Benchmark for Ca5Au2 (C2/c)

### Volume
| source | value | notes |
|---|---|---|
| lab | 31.50 Å³/atom | diffraction |
| r2SCAN+D3(BJ)-ATM | 31.08 Å³/atom | calculated |
| PET-OMAD-S (machine-learned potential) | 30.48 Å³/atom | calculated |
| PET-MAD-S 1.6 (machine-learned potential) | 31.63 Å³/atom | calculated |
| DFT-r2SCAN | 31.7 Å³/atom | calculated |
| r2SCAN+rVV10 | 31.17 Å³/atom | calculated |
| MACE-MPA-0 (machine-learned potential) | 31.93 Å³/atom | calculated |
| DFT-PBEsol | 30.64 Å³/atom | calculated |